Simulation summary

According to DFT-LDA, NbPtGe in P63mc has a calculated band gap E$_g$ of 0.00 eV. Measurements on NbPtGe (Pnma) find a band gap of 0 eV (metallic, no gap).

At the HSE06 hybrid DFT level, Cs$_2$SrCaCl$_6$ in Fm-3m shows a calculated band gap E$_g$ of 6.49 eV.